Computed values

DFT (PBE) gives VTaO₅ (Pmn2₁, orthorhombic) ((100)-plane biaxial strain: +3%) a mean atomic volume of 13.8 A^3/atom. Measurements on unstrained VTaO5 (Pnma) find a volume of 16.19 Å³/atom (diffraction). PET-OMat-S (machine-learned potential) predicts that L10 AgAu (P4/mmm, tetragonal) has a ΔE relative to the R-3m configuration of -23.12 meV/atom. MS2 predicts that Cu2NCl (P3m1) has a magnetic moment per atom of 0.19 μB per atom. DFT (PBEsol) predicts that GeHfO4 (P-421m) (remark: without LO-TO splitting) has a highest Γ-point phonon frequency of 812 1/cm.